compound, symmetry, system, observed, theory, result
YCo3, R-3m, -, "ordered moment = 0.65 μB (for Co, 50 K, neutron powder diffraction)", SCAN, density of states within about 0.4 eV of the Fermi level 0.817 states/eV per atom; spin polarisation near the Fermi level -52.02 %; largest spin moment on one atom 1.762 μB
Co3Ni3Al5Ge, "Cmm2, orthorhombic", cell parameters taken from Co3Ru3Al5Ge, -, DFT-PBEsol, density of states within about 0.4 eV of the Fermi level 0.516 states/eV per atom; spin polarisation near the Fermi level -1.87 %; largest spin moment on one atom 0.614 μB
Cr2Ru5Rh5, "P-4m2, tetragonal", -, -, DFT-r2SCAN, density of states within about 0.4 eV of the Fermi level 1.128 states/eV per atom; energy relative to the Pmmm order -0.940 meV/atom
Fe2Ga2O5, "P-3m1, trigonal", magnetic ordering: ferromagnetic, -, DFT-r2SCAN, density of states within about 0.4 eV of the Fermi level 0.229 states/eV per atom; spin polarisation near the Fermi level -85.33 %; largest spin moment on one atom 3.662 μB
Y4Ir7Pb6, "Im-3m, cubic", "uniaxially strained by +1% along [001], zero transverse strain", -, r2SCAN+SOC, density of states within about 0.4 eV of the Fermi level 0.404 states/eV per atom
Zn3N2, "C2/m, monoclinic", -, -, EV93, density of states within about 0.4 eV of the Fermi level 0.035 states/eV per atom
Pd3Ni3GeSi5, P4mm, -2.4% uniaxial strain along [110], -, DFT-HSE06, "density of states within about 0.4 eV of the Fermi level 0.229 states/eV per atom; energy relative to the unstrained cell 6.178 meV/atom; uniaxial stress, positive in tension -6.296 GPa"
Nb2SeS, Cm, +1% biaxial strain in the (001) plane, -, DFT-PBEsol, "density of states within about 0.4 eV of the Fermi level 0.643 states/eV per atom; energy relative to the unstrained cell 3.042 meV/atom; mean in-plane stress, positive in tension 3.263 GPa"